Computed values

[HSE06] Ba2PbF6 [Immm] (remark: without LO-TO splitting): maximum zone-center phonon frequency (no LO-TO splitting) = 307 cm-1
[PET-MAD-S 1.6 (machine-learned potential)] TiWPtAl3 [Amm2] (remark: without LO-TO splitting): maximum zone-center phonon frequency (no LO-TO splitting) = 384 cm-1
[r2SCAN] BaIr2Cu [R3m] (remark: without LO-TO splitting): maximum zone-center phonon frequency (no LO-TO splitting) = 223 cm-1
[GFN1-xTB (tight binding)] B5N2P2As [I-4m2] (remark: without LO-TO splitting): maximum zone-center phonon frequency (no LO-TO splitting) = 908 cm-1
[r2SCAN] In6AlAs6Sb [R3m], at 4 GPa (remark: without LO-TO splitting): maximum zone-center phonon frequency (no LO-TO splitting) = 376 cm-1
[LDA] WGe2 [I4/mmm] (remark: without LO-TO splitting): maximum zone-center phonon frequency (no LO-TO splitting) = 275 cm-1
[PBEsol] LiSr2NSe [P4/mmm] (remark: without LO-TO splitting): maximum zone-center phonon frequency (no LO-TO splitting) = 521 cm-1
[HSE06+D3(BJ)] 2H-NbS2 [P63/mmc], +1% uniaxial strain along [11-20] (remark: without LO-TO splitting): maximum zone-center phonon frequency (no LO-TO splitting) = 437 cm-1 [experiment: unstrained NbS2 (3-layer polytype, R3m): highest zone-centre phonon 450 cm⁻¹ (Raman spectroscopy)]
[r2SCAN] ZnAl2Se4 [I-42m], +1% biaxial strain in the (110) plane (remark: without LO-TO splitting): maximum zone-center phonon frequency (no LO-TO splitting) = 405 cm-1
[PET-MAD-S 1.6 (machine-learned potential)] CaInSiH [P3m1], on the lattice of CaInGeH (remark: without LO-TO splitting): maximum zone-center phonon frequency (no LO-TO splitting) = 1151 cm-1
[LDA] LaPtBiO6 [P312] (remark: without LO-TO splitting): maximum zone-center phonon frequency (no LO-TO splitting) = 661 cm-1
[PBEsol] AlAg2 [I4/mmm] (remark: without LO-TO splitting): maximum zone-center phonon frequency (no LO-TO splitting) = 217 cm-1
[HSE06] L12 NbRh3, -3% biaxial strain in the (111) plane, other dimensions held (remark: without LO-TO splitting): maximum zone-center phonon frequency (no LO-TO splitting) = 288 cm-1
[PBEsol] Nb3RuMo4 [P4/mmm] (remark: without LO-TO splitting): maximum zone-center phonon frequency (no LO-TO splitting) = 254 cm-1
[HSE06] TiCu2Ir [Fm-3m] (remark: without LO-TO splitting): maximum zone-center phonon frequency (no LO-TO splitting) = 233 cm-1
[r2SCAN] NaScAs2O7 [C2] (remark: without LO-TO splitting): maximum zone-center phonon frequency (no LO-TO splitting) = 919 cm-1